Compound & experiment & Method & Incompressibility [GPa] \\
\hline
tetragonal Mo$_{5}$Si$_{3}$ & bulk modulus = 242 GPa (single crystal, average of single-crystal elastic constants) & DFT (PBEsol) & 249 \\